First-principles data

Task: estimate the DFT (PBEsol) result for PbOsF6 [R-3m].
Answer: atomic volume 13.6 Å³ per atom

Task: estimate the SevenNet-0 (machine-learned potential) result for Mg3Se2Te [P3m1].
Answer: atomic volume 29.2 Å³ per atom

Task: estimate the DFT (r2SCAN) result for TiNiSi3 [Cmmm].
Answer: atomic volume 14.1 Å³ per atom

Q: What does DFT (PBEsol) give for Mg2Hg3Zn2Te7 [R3m]?
A: The atomic volume is 32.3 Å³ per atom.

Q: What does SevenNet-l3i5 (machine-learned potential) give for MgO5V2 [Cmcm, #63] (9 GPa)?
A: The atomic volume is 12.2 Å³ per atom.

Q: What does CHGNet 0.3.0 (machine-learned potential) give for FeO4Rh [I41md, #109]?
A: The atomic volume is 10.8 Å³ per atom.

Task: estimate the hybrid DFT (HSE06) result for Cd3OSn [Pm-3m, #221].
Answer: atomic volume 20.4 Å³ per atom

Task: estimate the DFT (r2SCAN) result for Br3PbTl [Pm-3m, #221].
Answer: atomic volume 40.6 Å³ per atom

As measured, LaO3Sc (Pnma) has a volume of 13.31 Å³/atom (diffraction).
Task: estimate the DFT (PBEsol) result for LaO3Sc [Imma, #74].
Answer: atomic volume 13.1 Å³ per atom

Q: What does DFT (r2SCAN) give for CdHg2S2Se [R3m] (-2.25% biaxial strain in the (0001) plane)?
A: The atomic volume is 26.4 Å³ per atom.

Task: estimate the r2SCAN-L result for CaZrTi2O7 [C2].
Answer: atomic volume 14.1 Å³ per atom

Task: estimate the rVV10 result for ZrTeFI [R3m] (R3m order with 55% unlike pairs).
Answer: atomic volume 25.7 Å³ per atom